Q: What does SevenNet-l3i5 (machine-learned potential) give for cubic V$_6$NiPd in Pm$\bar{3}$, #200?
A: The ΔH$_f$ is -0.13 eV atom⁻¹.

Task: estimate the PBEsol result for tetragonal UCu$_2$Si$_2$ in I4/mmm, #139.
Answer: B$_0$ 145 GPa

Task: estimate the MS-B86bl result for Au3Cd4 in I4/mmm (on the lattice of Au3Ag4).
Answer: DOS near E$_F$ (about ±0.2 eV) 0.247 states/eV per atom

Task: estimate the r2SCAN+D4 result for cubic mercurous iodide in Pm$\bar{3}$m, #221 (0.5 GPa).
Answer: mean atomic volume 30.1 Å³ per atom
When HgI (I4/mmm) at ambient pressure is measured, the volume is 34.92 Å³/atom (150 K, diffraction).

Task: estimate the r2SCAN+D3(BJ) result for C4H5N3O2 in P1 (at 4 GPa).
Answer: calculated bandgap 2.16 eV

Q: What does rVV10 give for W2N3Cl3 in Pm?
A: The mean atomic volume is 17.3 Å³ per atom.

Task: estimate the GW (G0W0@PBE) result for tetragonal ordered Mg$_{0.5}$Zn$_{0.5}$O in I$\bar{4}$2d, #122 (-0.75% isotropic strain within the (001) plane).
Answer: calculated bandgap 3.84 eV
As measured, Mg0.5Zn0.5O (alloy, P63mc) has a band gap of 4.5 eV (film).

Task: estimate the PBEsol result for rhombohedral ordered Ga$_{0.2}$In$_{0.6}$Al$_{0.2}$N in R3m, #160.
Answer: lowest optical-branch frequency at the BZ center (negative for an imaginary mode) 54.51 cm^-1

Task: estimate the r2SCAN result for CaAg2 in Imma (+1% biaxial strain in the (001) plane).
Answer: mean atomic volume 23.3 Å³ per atom
Measurements on unstrained CaAg2 (Imma) find a volume of 23.05 Å³/atom (diffraction).

Task: estimate the PBEsol result for Li4NCl in R-3m (+1.5% biaxial strain in the (10-10) plane).
Answer: mean atomic volume 12.6 Å³ per atom

Q: What does PBEsol+SOC give for cubic TiFeSi$_2$ in Fm$\bar{3}$m, #225?
A: The net magnetic moment μ is 0.49 Bohr magnetons per atom.

Q: What does SevenNet-l3i5 (machine-learned potential) give for CdTaNO2 in P4mm, no. 99?
A: The ΔH$_f$ is -1.42 eV atom⁻¹.

Task: estimate the r2SCAN result for TaIr3Al2 in P4/mmm (at 5 GPa).
Answer: DOS near E$_F$ (about ±0.2 eV) 0.249 states/eV per atom

Q: What does HSE06+D3(BJ) give for triclinic C$_6$H$_{12}$N$_2$S$_4$ in P$\bar{1}$, #2 (1 GPa)?
A: The mean atomic volume is 9.9 Å³ per atom.

Task: estimate the SevenNet-0 (machine-learned potential) result for tetragonal Ti$_2$Zr$_2$O in P4/mmm, #123.
Answer: B$_0$ 154 GPa

Task: estimate the r2SCAN result for triclinic TlC$_4$O$_2$F$_2$ in P$\bar{1}$, #2 (uniaxially strained by -1.5% along [010]).
Answer: direction-averaged hole mass m$_h$ (harmonic mean) 2.760 m_0, total energy per atom referenced to zero strain 0.250 meV/atom and uniaxial stress (+ tensile, − compressive) -0.270 GPa